Relaxed structures from a DFT study of Ir on Ta's site in Ta3N5 (Cmcm)

They can include metastable forms and reference structures, such as a clean host or a free molecule. Learned potentials proposed many of the starting structures, and made any amorphous part.

A periodic cell (IrN50Ta29, charge +5, net moment 1 μB), relaxed in DD-RSH-CAM with forces of up to 0.37 eV/Å left:
80
Lattice="0 -10.2616 0 0 0 10.2984 -9.6807 -5.1308 0" pbc="T T T"
Ta -7.734 -11.63 0.62
Ta -3.889 -11.628 0.603
Ta -9.634 -6.505 0.623
Ta -5.746 -6.487 0.609
Ta -1.921 -6.52 0.678
N -1.919 -1.985 0.745
N -9.662 -12.278 0.758
N -5.817 -12.25 0.765
N -7.7 -7.116 0.754
N -3.835 -7.122 0.783
N -9.657 -14.933 1.205
N -7.662 -9.779 1.209
N -3.822 -9.784 1.211
N -5.836 -4.651 1.204
N -1.997 -4.645 1.224
Ta -7.628 -8.265 2.537
N -9.658 -7.534 2.529
Ta -2.014 -3.108 2.529
Ta -9.645 -13.436 2.554
N -7.773 -12.683 2.594
Ta -3.816 -8.292 2.599
N -5.734 -7.602 2.592
N -1.883 -7.541 2.572
Ta -5.832 -3.132 2.558
N -3.894 -2.455 2.562
N -7.801 -9.756 3.923
N -3.819 -9.794 3.946
N -5.726 -4.657 3.917
N -1.857 -4.604 3.9
N -9.555 -14.922 4.051
Ta -9.637 -6.61 4.247
N -7.693 -7.095 4.341
N -5.824 -12.246 4.382
Ta -1.913 -6.389 4.423
N -1.943 -1.996 4.37
Ta -7.711 -11.58 4.502
Ta -3.887 -11.641 4.51
N -3.773 -7.179 4.492
N -0.022 -7.24 4.495
Ta -5.758 -6.484 4.506
Ir -9.429 -13.931 5.768
Ta -4.099 -8.915 5.806
Ta -7.819 -8.837 5.771
Ta -5.713 -3.782 5.764
Ta -1.905 -3.687 5.793
N -7.692 -13.408 5.9
N -5.891 -8.327 5.908
N -9.674 -7.957 5.904
N -3.826 -3.188 5.9
N -1.86 -9.378 6.122
N -7.836 -10.708 6.336
N -1.864 -5.658 6.284
N -5.79 -5.633 6.339
N -4.071 -10.794 6.351
N -1.113 -10.182 6.428
N -3.759 -7.8 7.556
N -5.818 -12.961 7.682
Ta -3.901 -12.261 7.727
Ta -7.735 -12.179 7.745
N -7.712 -7.796 7.748
N -0.009 -7.745 7.665
Ta -5.771 -7.106 7.745
N -1.944 -2.722 7.732
Ta -1.883 -6.934 7.833
Ta -9.671 -7.233 7.94
N -9.65 -5.607 9.003
N -7.704 -10.72 9.082
N -3.825 -10.747 9.078
N -5.765 -5.613 9.078
N -1.889 -5.568 9.118
N -7.753 -13.387 9.503
N -9.655 -8.312 9.541
N -5.721 -8.284 9.496
N -1.904 -8.246 9.533
N -3.898 -3.152 9.539
Ta -9.665 -13.98 9.669
Ta -7.632 -8.874 9.682
Ta -3.802 -8.902 9.704
Ta -5.833 -3.749 9.675
Ta -2.005 -3.707 9.735

A periodic cell (IrN50Ta29, charge +4, net moment 2 μB), relaxed in DD-RSH-CAM with forces of up to 0.23 eV/Å left:
80
Lattice="0 -10.2616 0 0 0 10.2984 -9.6807 -5.1308 0" pbc="T T T"
Ta -7.734 -11.627 0.606
Ta -3.886 -11.63 0.597
Ta -9.627 -6.49 0.623
Ta -5.749 -6.488 0.605
Ta -1.927 -6.515 0.676
N -1.913 -1.982 0.741
N -9.664 -12.263 0.766
N -5.815 -12.25 0.757
N -7.7 -7.112 0.752
N -3.84 -7.121 0.779
N -9.656 -14.921 1.214
N -7.668 -9.775 1.202
N -3.828 -9.786 1.208
N -5.835 -4.652 1.201
N -1.996 -4.64 1.225
Ta -7.627 -8.263 2.539
N -9.654 -7.525 2.535
Ta -2.01 -3.096 2.531
Ta -9.65 -13.401 2.584
N -7.76 -12.687 2.581
Ta -3.815 -8.295 2.609
N -5.735 -7.604 2.588
N -1.9 -7.544 2.561
Ta -5.832 -3.128 2.56
N -3.89 -2.45 2.555
N -7.775 -9.75 3.929
N -3.802 -9.801 3.948
N -5.719 -4.664 3.912
N -1.855 -4.587 3.899
N -9.583 -14.92 4.032
N -7.687 -7.086 4.341
Ta -9.63 -6.598 4.253
N -5.825 -12.257 4.372
N -0.02 -7.143 4.426
Ta -1.889 -6.373 4.413
N -1.942 -1.992 4.372
Ta -7.737 -11.592 4.513
Ta -3.896 -11.649 4.519
N -3.771 -7.189 4.487
Ta -5.745 -6.488 4.507
Ir -9.486 -13.984 5.781
Ta -4.073 -8.92 5.811
Ta -7.811 -8.838 5.761
Ta -5.758 -3.781 5.76
Ta -1.916 -3.674 5.794
N -7.695 -13.393 5.889
N -5.873 -8.343 5.914
N -9.67 -7.958 5.907
N -3.835 -3.18 5.903
N -1.816 -9.47 6.195
N -7.839 -10.698 6.345
N -1.877 -5.651 6.28
N -5.799 -5.639 6.335
N -4.096 -10.801 6.355
N -1.059 -10.268 6.538
N -3.75 -7.803 7.556
N -5.815 -12.972 7.693
Ta -3.911 -12.273 7.718
Ta -7.751 -12.212 7.71
N -7.714 -7.777 7.745
N -0.022 -7.748 7.659
Ta -5.774 -7.11 7.743
N -1.943 -2.734 7.736
Ta -1.876 -6.934 7.825
Ta -9.676 -7.203 7.92
N -9.646 -5.597 9.025
N -7.713 -10.724 9.07
N -3.818 -10.746 9.074
N -5.761 -5.612 9.074
N -1.882 -5.568 9.115
N -7.756 -13.385 9.499
N -9.653 -8.298 9.523
N -5.724 -8.29 9.488
N -1.906 -8.243 9.54
N -3.893 -3.155 9.54
Ta -9.668 -13.975 9.692
Ta -7.644 -8.883 9.668
Ta -3.803 -8.903 9.703
Ta -5.832 -3.744 9.672
Ta -1.994 -3.703 9.729

A periodic cell (IrN50Ta29, charge +3, net moment 1 μB), relaxed in DD-RSH-CAM with forces of up to 0.23 eV/Å left:
80
Lattice="0 -10.2616 0 0 0 10.2984 -9.6807 -5.1308 0" pbc="T T T"
Ta -7.73 -11.617 0.586
Ta -3.878 -11.63 0.59
Ta -9.617 -6.482 0.611
Ta -5.751 -6.487 0.598
N -5.811 -12.248 0.745
Ta -1.934 -6.51 0.669
N -1.904 -1.976 0.736
N -9.665 -12.247 0.767
N -7.697 -7.104 0.758
N -3.846 -7.121 0.781
N -9.651 -14.911 1.211
N -7.678 -9.768 1.199
N -3.835 -9.787 1.211
N -5.831 -4.653 1.197
N -1.996 -4.636 1.218
Ta -7.623 -8.264 2.55
N -9.653 -7.522 2.539
Ta -2.009 -3.097 2.525
N -3.882 -2.446 2.542
Ta -9.651 -13.377 2.58
N -7.746 -12.701 2.574
Ta -3.814 -8.299 2.621
N -5.732 -7.61 2.594
N -1.909 -7.534 2.561
Ta -5.829 -3.129 2.556
N -7.734 -9.744 3.94
N -5.723 -4.663 3.908
N -1.866 -4.587 3.891
N -3.768 -9.802 3.96
N -0.027 -9.771 4.008
N -7.688 -7.051 4.34
Ta -9.638 -6.593 4.251
N -5.811 -12.265 4.356
N -9.677 -12.202 4.368
Ta -1.874 -6.373 4.415
N -1.943 -1.996 4.371
Ta -3.893 -11.654 4.524
Ta -7.735 -11.621 4.534
N -3.767 -7.192 4.493
Ta -5.737 -6.476 4.513
Ta -7.802 -8.848 5.747
Ir -0.003 -8.795 5.706
Ta -4.048 -8.92 5.831
Ta -5.821 -3.759 5.765
Ta -1.932 -3.68 5.793
N -7.712 -13.346 5.888
N -5.851 -8.361 5.915
N -9.67 -7.974 5.89
N -3.848 -3.181 5.904
N -5.825 -5.634 6.335
N -1.885 -5.644 6.285
N -4.121 -10.81 6.352
N -7.847 -10.684 6.364
N -1.721 -9.647 6.403
N -0.88 -10.422 6.659
N -3.747 -7.807 7.56
N -5.809 -12.987 7.705
Ta -3.919 -12.286 7.702
Ta -7.776 -12.25 7.66
N -7.718 -7.752 7.733
N -0.041 -7.734 7.67
Ta -5.778 -7.107 7.739
N -1.94 -2.751 7.728
Ta -1.871 -6.939 7.82
Ta -9.676 -7.166 7.88
N -9.619 -5.582 9.041
N -7.716 -10.722 9.067
N -3.812 -10.747 9.067
N -5.751 -5.61 9.07
N -1.872 -5.564 9.115
N -7.756 -13.384 9.491
N -9.65 -8.275 9.506
N -5.73 -8.288 9.482
N -1.913 -8.243 9.549
N -3.885 -3.153 9.54
Ta -9.666 -13.967 9.701
Ta -7.66 -8.887 9.655
Ta -3.807 -8.908 9.704
Ta -5.829 -3.736 9.669
Ta -1.976 -3.694 9.714

A periodic cell (IrN50Ta29, charge +2), relaxed in DD-RSH-CAM with forces of up to 0.36 eV/Å left:
80
Lattice="0 -10.2616 0 0 0 10.2984 -9.6807 -5.1308 0" pbc="T T T"
Ta -7.74 -11.624 0.594
Ta -3.874 -11.638 0.594
Ta -9.612 -6.481 0.608
Ta -5.748 -6.496 0.599
N -5.81 -12.251 0.75
Ta -1.918 -6.518 0.672
N -1.899 -1.98 0.736
N -9.664 -12.247 0.762
N -7.694 -7.105 0.756
N -3.841 -7.127 0.787
N -9.652 -14.912 1.204
N -7.696 -9.769 1.199
N -3.837 -9.794 1.214
N -5.826 -4.662 1.198
N -1.974 -4.641 1.221
N -9.649 -7.504 2.541
Ta -1.998 -3.099 2.531
N -3.874 -2.454 2.534
Ta -9.663 -13.428 2.642
N -7.751 -12.716 2.579
Ta -7.627 -8.267 2.561
Ta -3.816 -8.3 2.626
N -5.737 -7.615 2.593
N -1.907 -7.552 2.57
Ta -5.837 -3.132 2.551
N -7.713 -9.745 3.944
N -5.723 -4.668 3.907
N -1.862 -4.594 3.895
N -3.765 -9.811 3.957
N -0.019 -9.773 3.997
Ta -9.642 -6.555 4.249
N -5.799 -12.269 4.335
N -7.688 -7.056 4.342
N -9.678 -12.133 4.36
Ta -1.879 -6.384 4.44
N -1.943 -2.002 4.362
Ta -3.896 -11.663 4.52
N -3.781 -7.197 4.486
Ta -5.742 -6.477 4.524
Ta -7.736 -11.64 4.557
Ta -7.793 -8.841 5.74
Ir -0.103 -8.68 5.746
Ta -4.022 -8.936 5.831
Ta -5.819 -3.755 5.756
Ta -1.926 -3.667 5.78
N -7.679 -13.331 5.879
N -5.842 -8.365 5.924
N -9.666 -7.961 5.892
N -3.841 -3.174 5.899
N -1.754 -9.644 6.265
N -5.817 -5.636 6.341
N -1.905 -5.624 6.298
N -4.152 -10.819 6.35
N -7.848 -10.678 6.372
N -0.92 -10.392 6.627
Ta -7.766 -12.257 7.65
N -3.739 -7.831 7.567
N -5.797 -13.001 7.714
Ta -3.916 -12.287 7.701
N -7.72 -7.739 7.736
N -0.033 -7.711 7.7
Ta -5.782 -7.118 7.734
N -1.939 -2.753 7.735
Ta -1.864 -6.947 7.81
Ta -0.009 -2.017 7.871
N -9.614 -5.578 9.041
N -3.808 -10.753 9.066
N -7.699 -10.726 9.07
N -5.745 -5.615 9.07
N -1.878 -5.572 9.114
N -7.748 -13.388 9.493
N -9.649 -8.271 9.498
N -5.729 -8.294 9.483
N -3.878 -3.156 9.548
N -1.916 -8.249 9.552
Ta -9.664 -13.958 9.707
Ta -7.663 -8.894 9.656
Ta -3.805 -8.914 9.707
Ta -5.824 -3.742 9.668
Ta -1.969 -3.704 9.711

A periodic cell (IrN50Ta29, charge +1, net moment 1 μB), relaxed in DD-RSH-CAM with forces of up to 0.22 eV/Å left:
80
Lattice="0 -10.2616 0 0 0 10.2984 -9.6807 -5.1308 0" pbc="T T T"
Ta -7.739 -11.648 0.633
Ta -3.868 -11.638 0.616
Ta -9.673 -6.505 0.629
Ta -5.795 -6.505 0.62
Ta -1.924 -6.512 0.631
N -9.677 -12.259 0.77
N -5.805 -12.251 0.772
N -7.742 -7.12 0.776
N -3.865 -7.117 0.771
N -1.93 -1.988 0.774
N -9.679 -14.928 1.235
N -7.715 -9.785 1.228
N -3.849 -9.789 1.219
N -5.82 -4.657 1.221
N -1.951 -4.652 1.228
N -7.749 -12.683 2.578
Ta -7.705 -8.26 2.583
Ta -3.861 -8.259 2.584
Ta -0.008 -8.265 2.615
N -5.791 -7.59 2.58
N -1.924 -7.554 2.58
N -9.678 -7.536 2.597
Ta -5.833 -3.129 2.587
Ta -1.983 -3.132 2.587
N -3.883 -2.456 2.586
N -7.768 -9.771 3.944
N -3.877 -9.788 3.934
N -5.808 -4.662 3.936
N -1.91 -4.639 3.944
N -9.679 -14.916 3.958
N -9.675 -12.264 4.415
N -5.82 -12.256 4.401
N -7.727 -7.096 4.383
N -3.851 -7.121 4.396
Ta -9.67 -6.542 4.388
N -1.946 -1.966 4.391
Ta -7.76 -11.635 4.544
Ta -3.881 -11.636 4.539
Ta -1.905 -6.502 4.544
Ta -5.779 -6.509 4.551
Ta -7.747 -8.873 5.771
Ta -3.853 -8.899 5.766
Ta -5.828 -3.767 5.762
Ta -1.932 -3.736 5.776
Ir -9.677 -14.081 5.862
N -7.79 -13.416 5.905
N -5.797 -8.3 5.923
N -1.875 -8.283 5.9
N -9.673 -8.169 5.924
N -3.873 -3.163 5.923
N -7.741 -10.73 6.372
N -3.858 -10.746 6.371
N -5.8 -5.617 6.37
N -1.921 -5.599 6.371
N -9.669 -5.47 6.425
N -9.671 -12.989 7.698
N -5.823 -12.955 7.707
Ta -7.732 -12.261 7.73
Ta -3.868 -12.279 7.723
N -7.732 -7.806 7.736
N -3.842 -7.821 7.701
Ta -5.777 -7.148 7.73
Ta -1.912 -7.129 7.726
N -1.934 -2.681 7.734
Ta -9.659 -7.198 7.835
N -7.755 -10.741 9.091
N -3.866 -10.749 9.088
N -9.67 -5.619 9.076
N -5.802 -5.62 9.087
N -1.913 -5.611 9.09
N -7.747 -13.407 9.539
N -9.673 -8.299 9.535
N -5.785 -8.296 9.529
N -1.918 -8.277 9.535
N -3.88 -3.165 9.528
Ta -9.677 -14.016 9.71
Ta -7.71 -8.905 9.703
Ta -3.851 -8.897 9.692
Ta -5.819 -3.767 9.691
Ta -1.964 -3.772 9.7

A periodic cell (IrN50Ta29), relaxed in DD-RSH-CAM with forces of up to 0.15 eV/Å left:
80
Lattice="0 -10.2616 0 0 0 10.2984 -9.6807 -5.1308 0" pbc="T T T"
Ta -7.725 -11.617 0.604
Ta -3.871 -11.629 0.607
Ta -9.678 -6.492 0.632
Ta -5.802 -6.503 0.608
Ta -1.948 -6.489 0.608
N 0 -7.086 0.749
N -5.805 -12.238 0.766
N -7.745 -7.103 0.769
N -3.876 -7.109 0.764
N -1.939 -1.972 0.771
N -7.741 -9.773 1.216
N -3.874 -9.78 1.213
N -5.81 -4.65 1.212
N -1.948 -4.641 1.214
N -0.003 -9.773 1.259
Ta -0.011 -8.202 2.503
N -7.746 -12.695 2.571
Ta -7.755 -8.254 2.564
Ta -3.886 -8.26 2.575
N -5.804 -7.576 2.574
N -1.941 -7.559 2.566
Ta -5.821 -3.127 2.575
Ta -1.95 -3.12 2.57
N -3.882 -2.445 2.577
N -0.001 -2.443 2.579
N -7.743 -9.784 3.936
N -3.855 -9.795 3.93
N -5.825 -4.664 3.93
N -1.935 -4.652 3.935
N -9.679 -14.887 3.993
N -5.822 -12.266 4.397
N -7.732 -7.121 4.388
N -3.861 -7.133 4.397
N -0.001 -7.096 4.366
N -1.948 -1.987 4.385
Ta -7.75 -11.633 4.527
Ta -3.877 -11.648 4.529
Ta -5.795 -6.513 4.529
Ta -1.926 -6.502 4.53
Ta -9.672 -6.605 4.613
Ir -0.002 -8.872 5.606
Ta -7.717 -8.904 5.777
Ta -3.839 -8.906 5.775
Ta -5.842 -3.773 5.778
Ta -1.958 -3.77 5.776
N -7.812 -13.432 5.934
N -9.674 -8.29 5.901
N -5.784 -8.313 5.921
N -1.866 -8.296 5.93
N -3.887 -3.18 5.913
N -7.733 -10.751 6.369
N -3.868 -10.756 6.36
N -9.674 -5.632 6.355
N -5.815 -5.626 6.359
N -1.947 -5.617 6.368
N -5.821 -12.966 7.699
Ta -7.762 -12.276 7.724
Ta -3.868 -12.282 7.718
N -7.737 -7.822 7.718
N -3.853 -7.837 7.706
Ta -5.79 -7.15 7.722
Ta -9.672 -7.072 7.696
Ta -1.892 -7.142 7.727
N -1.935 -2.683 7.711
N -9.676 -12.924 7.792
N -7.745 -10.731 9.082
N -3.874 -10.743 9.074
N -9.679 -5.595 9.103
N -5.798 -5.611 9.075
N -1.925 -5.6 9.08
N -7.735 -13.408 9.548
N -5.804 -8.277 9.529
N -1.94 -8.278 9.548
N -3.872 -3.147 9.526
N 0.001 -3.13 9.538
Ta -7.76 -8.871 9.667
Ta -3.873 -8.889 9.674
Ta -0.001 -8.87 9.654
Ta -5.813 -3.76 9.678
Ta -1.928 -3.745 9.672

A periodic cell (IrN50Ta29, charge -1, net moment 1 μB), relaxed in DD-RSH-CAM with forces of up to 0.16 eV/Å left:
80
Lattice="0 -10.2616 0 0 0 10.2984 -9.6807 -5.1308 0" pbc="T T T"
Ta -7.739 -11.629 0.604
Ta -3.866 -11.637 0.611
Ta -9.679 -6.496 0.637
Ta -5.808 -6.511 0.614
Ta -1.931 -6.507 0.607
N -9.679 -12.235 0.747
N -5.806 -12.245 0.763
N -7.747 -7.111 0.769
N -3.875 -7.115 0.762
N -1.939 -1.979 0.771
N -7.749 -9.787 1.22
N -3.875 -9.786 1.215
N -0.004 -9.774 1.237
N -5.812 -4.656 1.214
N -1.937 -4.657 1.215
N -7.747 -12.685 2.574
Ta -7.776 -8.26 2.579
Ta -3.892 -8.254 2.573
Ta -0.015 -8.236 2.566
N -5.815 -7.58 2.571
N -1.941 -7.556 2.574
Ta -5.817 -3.121 2.576
Ta -1.934 -3.127 2.579
N -0.004 -2.465 2.563
N -3.873 -2.449 2.576
N -7.755 -9.793 3.939
N -3.871 -9.795 3.923
N -0.001 -9.759 3.908
N -5.811 -4.663 3.923
N -1.931 -4.661 3.936
N -5.801 -12.255 4.377
N -7.755 -7.103 4.385
N -3.882 -7.122 4.375
N -0.002 -7.095 4.41
N -1.924 -1.977 4.386
Ta -7.738 -11.658 4.534
Ta -3.857 -11.648 4.528
Ta -5.814 -6.512 4.531
Ta -1.938 -6.522 4.54
Ta -9.672 -6.446 4.611
Ir -0.004 -8.848 5.709
Ta -7.743 -8.901 5.766
Ta -3.858 -8.904 5.758
Ta -5.823 -3.772 5.766
Ta -1.93 -3.769 5.766
N -7.732 -13.438 5.905
N -9.673 -8.317 5.924
N -5.805 -8.292 5.917
N -1.945 -8.305 5.915
N -3.864 -3.16 5.91
N -7.709 -10.754 6.369
N -3.868 -10.754 6.361
N -9.669 -5.628 6.404
N -5.799 -5.624 6.362
N -1.96 -5.623 6.371
N -9.672 -12.953 7.734
N -5.797 -12.968 7.714
Ta -7.738 -12.295 7.694
Ta -3.856 -12.284 7.712
N -7.734 -7.841 7.735
N -3.872 -7.839 7.724
Ta -5.793 -7.154 7.718
Ta -1.908 -7.165 7.701
Ta -9.667 -7.114 7.707
N -1.929 -2.699 7.725
N -7.742 -10.747 9.074
N -3.866 -10.749 9.076
N -9.676 -5.616 9.104
N -5.803 -5.617 9.078
N -1.927 -5.614 9.076
N -7.736 -13.421 9.53
N -9.678 -8.282 9.543
N -5.805 -8.287 9.538
N -1.934 -8.29 9.531
N -3.867 -3.156 9.531
Ta -9.679 -14.028 9.66
Ta -7.755 -8.892 9.67
Ta -3.873 -8.893 9.673
Ta -5.809 -3.764 9.679
Ta -1.93 -3.761 9.673

A periodic cell (IrN50Ta29, charge -2), relaxed in DD-RSH-CAM with forces of up to 0.13 eV/Å left:
80
Lattice="0 -10.2616 0 0 0 10.2984 -9.6807 -5.1308 0" pbc="T T T"
Ta -7.745 -11.627 0.602
Ta -3.862 -11.637 0.612
Ta -9.678 -6.497 0.639
Ta -5.811 -6.511 0.616
Ta -1.924 -6.498 0.601
N 0 -7.098 0.739
N -5.806 -12.244 0.763
N -7.746 -7.106 0.771
N -3.874 -7.113 0.761
N -1.939 -1.975 0.772
N -7.754 -9.789 1.223
N -3.876 -9.785 1.214
N -0.003 -9.769 1.215
N -5.808 -4.654 1.214
N -1.933 -4.656 1.222
N -0.004 -2.48 2.55
N -7.74 -12.679 2.578
Ta -7.787 -8.259 2.583
Ta -3.895 -8.244 2.568
Ta -0.012 -8.24 2.594
N -5.822 -7.575 2.569
N -1.944 -7.551 2.574
Ta -5.811 -3.111 2.575
Ta -1.922 -3.126 2.585
N -3.863 -2.442 2.575
N -0.002 -9.754 3.846
N -7.741 -9.787 3.944
N -3.881 -9.791 3.917
N -5.801 -4.658 3.918
N -1.945 -4.657 3.943
N -5.784 -12.247 4.363
N -7.77 -7.082 4.383
N -3.899 -7.114 4.358
N -0.002 -7.048 4.406
N -1.909 -1.958 4.387
Ta -7.734 -11.667 4.549
Ta -3.846 -11.643 4.53
Ta -5.826 -6.506 4.532
Ta -1.947 -6.534 4.554
Ta -9.673 -6.369 4.639
Ta -3.885 -8.906 5.746
Ir -0.004 -8.803 5.727
Ta -7.757 -8.902 5.762
Ta -5.801 -3.776 5.758
Ta -1.92 -3.767 5.759
N -7.671 -13.425 5.892
N -9.675 -8.319 5.933
N -5.827 -8.269 5.912
N -2.014 -8.289 5.903
N -3.847 -3.14 5.909
N -7.71 -10.751 6.377
N -3.876 -10.753 6.364
N -9.673 -5.616 6.448
N -5.791 -5.622 6.365
N -1.96 -5.618 6.376
N -5.783 -12.969 7.726
N -9.674 -12.93 7.719
Ta -7.736 -12.309 7.679
Ta -3.853 -12.282 7.714
N -7.735 -7.849 7.746
N -3.895 -7.843 7.735
Ta -5.803 -7.152 7.72
Ta -1.915 -7.183 7.677
Ta -9.672 -7.107 7.703
N -1.933 -2.702 7.736
N -7.736 -10.748 9.074
N -3.867 -10.744 9.079
N -9.676 -5.613 9.112
N -5.808 -5.613 9.079
N -1.939 -5.618 9.071
N -7.735 -13.423 9.52
N -5.812 -8.285 9.548
N -1.937 -8.29 9.52
N -3.863 -3.155 9.539
N -0.001 -3.16 9.555
Ta -7.763 -8.895 9.666
Ta -3.881 -8.887 9.672
Ta 0.001 -8.892 9.665
Ta -5.806 -3.759 9.679
Ta -1.926 -3.772 9.671

A periodic cell (IrN50Ta29, net moment 2 μB), relaxed in DD-RSH-CAM with forces of up to 0.12 eV/Å left:
80
Lattice="0 -10.2616 0 0 0 10.2984 -9.6807 -5.1308 0" pbc="T T T"
Ta -7.739 -11.631 0.61
Ta -3.871 -11.632 0.61
Ta -9.678 -6.494 0.632
Ta -5.804 -6.506 0.611
Ta -1.935 -6.501 0.613
N -5.809 -12.242 0.766
N -7.747 -7.107 0.767
N -3.874 -7.113 0.764
N -0.001 -7.101 0.75
N -1.939 -1.976 0.768
N -7.754 -9.78 1.214
N -3.872 -9.782 1.214
N -5.815 -4.653 1.211
N -1.935 -4.648 1.213
N -0.003 -9.777 1.254
N -7.755 -12.688 2.576
Ta -7.759 -8.256 2.567
Ta -3.885 -8.255 2.572
Ta -0.013 -8.241 2.56
N -5.811 -7.58 2.571
N -1.937 -7.553 2.573
Ta -5.825 -3.124 2.572
Ta -1.951 -3.123 2.569
N -3.88 -2.45 2.572
N -0.005 -2.432 2.579
N -7.75 -9.786 3.935
N -3.87 -9.797 3.925
N -5.811 -4.665 3.925
N -1.93 -4.655 3.933
N -0.008 -9.743 3.979
N -5.814 -12.257 4.384
N -7.746 -7.113 4.379
N -3.872 -7.128 4.386
N -0.003 -7.091 4.413
N -1.937 -1.982 4.381
Ta -7.746 -11.636 4.536
Ta -3.876 -11.65 4.527
Ta -5.803 -6.516 4.526
Ta -1.934 -6.502 4.534
Ta -9.678 -6.527 4.562
Ir -0.005 -8.846 5.726
Ta -7.74 -8.893 5.769
Ta -3.867 -8.907 5.758
Ta -5.816 -3.778 5.763
Ta -1.939 -3.761 5.772
N -7.763 -13.458 5.907
N -9.675 -8.26 5.904
N -5.805 -8.297 5.915
N -1.91 -8.328 5.912
N -3.868 -3.167 5.912
N -3.876 -10.754 6.358
N -7.732 -10.747 6.368
N -9.667 -5.583 6.376
N -5.798 -5.625 6.358
N -1.947 -5.617 6.366
N -5.808 -12.965 7.707
N -9.674 -12.939 7.748
Ta -7.738 -12.277 7.716
Ta -3.86 -12.279 7.718
N -7.741 -7.818 7.722
N -3.861 -7.839 7.71
Ta -9.664 -7.087 7.713
Ta -5.787 -7.149 7.72
Ta -1.908 -7.144 7.722
N -1.925 -2.684 7.718
N -7.743 -10.74 9.075
N -3.869 -10.745 9.074
N -9.678 -5.597 9.103
N -5.798 -5.613 9.075
N -1.927 -5.608 9.074
N -7.738 -13.412 9.536
N -9.678 -8.265 9.534
N -5.805 -8.283 9.529
N -1.936 -8.28 9.536
N -3.868 -3.152 9.527
Ta -7.755 -8.882 9.67
Ta -3.874 -8.892 9.674
Ta 0 -8.875 9.669
Ta -5.809 -3.76 9.675
Ta -1.929 -3.753 9.673

A periodic cell (IrN50Ta29, charge +2, net moment 2 μB), relaxed in DD-RSH-CAM with forces of up to 0.18 eV/Å left:
80
Lattice="0 -10.2616 0 0 0 10.2984 -9.6807 -5.1308 0" pbc="T T T"
Ta -7.725 -11.64 0.61
Ta -3.874 -11.628 0.602
Ta -5.801 -6.502 0.606
Ta -1.951 -6.507 0.615
Ta 0.001 -1.365 0.632
N -5.806 -12.247 0.762
N -7.751 -7.12 0.772
N -3.875 -7.117 0.762
N -0.001 -7.116 0.756
N -1.933 -1.986 0.771
N -7.706 -9.783 1.218
N -3.851 -9.783 1.209
N -0.003 -9.789 1.246
N -5.831 -4.655 1.205
N -1.975 -4.651 1.216
Ta -0.01 -8.211 2.528
N -7.755 -12.691 2.562
Ta -7.689 -8.27 2.567
Ta -3.865 -8.263 2.579
N -5.792 -7.59 2.576
N -1.933 -7.553 2.564
Ta -5.838 -3.133 2.573
Ta -2.009 -3.138 2.568
N -3.895 -2.46 2.574
N -0.002 -2.419 2.6
N -7.77 -9.771 3.942
N -3.878 -9.791 3.929
N -5.809 -4.662 3.925
N -1.911 -4.636 3.938
N -9.678 -14.902 4.029
N -5.833 -12.259 4.394
N -7.725 -7.095 4.375
N -3.849 -7.126 4.398
N 0 -7.14 4.376
Ta -9.675 -6.641 4.384
N -1.957 -1.96 4.377
Ta -7.766 -11.631 4.531
Ta -3.9 -11.638 4.526
Ta -5.773 -6.506 4.532
Ta -1.907 -6.495 4.531
Ta -7.738 -8.872 5.77
Ta -3.867 -8.897 5.769
Ir -0.003 -8.949 5.776
Ta -5.822 -3.772 5.76
Ta -1.948 -3.739 5.774
N -7.818 -13.417 5.9
N -5.798 -8.309 5.914
N -1.855 -8.281 5.894
N -9.678 -8.141 5.899
N -3.881 -3.178 5.911
N -7.764 -10.729 6.359
N -3.873 -10.749 6.355
N -5.808 -5.622 6.357
N -1.915 -5.597 6.36
N -9.676 -5.443 6.448
N -9.676 -12.967 7.731
N -5.832 -12.959 7.685
Ta -7.749 -12.258 7.721
Ta -3.877 -12.278 7.714
N -7.735 -7.808 7.726
N -3.839 -7.824 7.683
Ta -5.776 -7.147 7.722
Ta -1.904 -7.122 7.724
N -1.939 -2.682 7.722
Ta -9.664 -7.198 7.847
N -3.869 -10.75 9.074
N -7.748 -10.737 9.081
N -9.676 -5.616 9.081
N -5.805 -5.618 9.078
N -1.925 -5.605 9.082
N -7.749 -13.401 9.534
N -9.677 -8.295 9.525
N -5.788 -8.292 9.517
N -1.929 -8.272 9.533
N -3.887 -3.157 9.517
Ta -7.708 -8.899 9.69
Ta -3.858 -8.9 9.681
Ta -0.002 -8.868 9.675
Ta -5.824 -3.763 9.676
Ta -1.973 -3.764 9.688
